With HSE, we obtain for a neutral silicon vacancy (V_Si) (next to 1 Co, 3 Ni, 3 Pt and 3 Si) in Co1 Ni1 Pt1 Si3 in R3m, #160 (24-atom supercell) a DOS within ~0.4 eV of E_F of 0.359 states/eV per atom.
With MS-PBEl, we obtain for a (10-10) film of As2 La1 Li3 (film thickness ~11 Å) a valence band maximum below the vacuum level of 3.79 eV.
With HISS, we obtain for RaF2 in Fm-3m an average volume per atom of 21.7 Å³/atom. When it is measured, the volume is 21.52 Å³/atom (diffraction).
Calculations on a (11-20) slab of Au2 In1 Sb1 in P-6m2, #187 (6.5 Å thick) with r²SCAN yield a specific surface energy of 0.69 J/m2.
Calculations on a neutral nitrogen interstitial (N_i) in Cu1 P1 Pt5 in P4/mmm, #123 (28-atom supercell) with r²SCAN yield a displacement d_max of the most displaced host atom of 0.686 Å.
Calculations on a (100) slab of Cu1 Ir2 Mg3 in Cmmm, #65 (8.6 Å thick) with mBEEF yield a DOS within ~0.2 eV of E_F of 0.422 states/eV per atom.
With r2SCAN+D3(BJ)+SOC, we obtain for the (010) surface of Sc6IrAg5 in Cmmm (21.4 Å film) a WF of 3.71 eV.
With r2SCAN+rVV10, we obtain for YNiSn in P31m a DOS within ~0.4 eV of E_F of 0.405 states/eV per atom.
Calculations on a (110) slab of Hf5 Mn4 Ru1 in P4/mmm, #123 (8.9 Å thick) with MACE-MPA-0 (machine-learned potential) yield a specific surface energy of 1.95 J/m2.
With HSE, we obtain for the (110) surface of RuNi3Al4 in P4/mmm (6.2 Å film) (remark: doubtful: it includes the strain energy of another functional's geometry) a specific surface energy of 1.93 J/m2.
With HSE, we obtain for Ca1 O3 Sn1 in R-3, #148 an average volume per atom of 13.4 Å³/atom. In experiments on it, the volume is 13.29 Å³/atom (diffraction).
Calculations on a neutral silver-on-platinum antisite (Ag_Pt) in Ag1 Cu3 Pt1 in I4mm, #107 (25-atom supercell) with r²SCAN (remark: doubtful) yield a DOS within ~0.4 eV of E_F of 0.345 states/eV per atom.
Calculations on Sb substituting for Sn in SnS2 in I-42d (1 in 10) with SCAN+rVV10 yield a total spin moment m_s of the cell of 1 Bohr magnetons and a highest spin magnetic moment among all atomic sites of 0.136 Bohr magnetons.
Calculations on a neutral molybdenum vacancy (V_Mo) (site 3 of 4) in Mo4 S1 Se5 Te2 in P3m1, #156 (36-atom supercell) with r2SCAN+D3(BJ) yield a mean outward relaxation of the nearest neighbours around the defect of 0.054 Å and a displacement d_max of the most displaced host atom of 0.077 Å.
Calculations on the (100) surface of TaNb2Ge2 in P4/mbm (10.2 Å film) with rev-vdW-DF2 yield a DOS within ~0.2 eV of E_F of 0.587 states/eV per atom.
Calculations on the (100) surface of Ir4Rh4Ni in I4/mmm (8.0 Å film) with GGA-PBEsol yield a specific surface energy of 3.28 J/m2.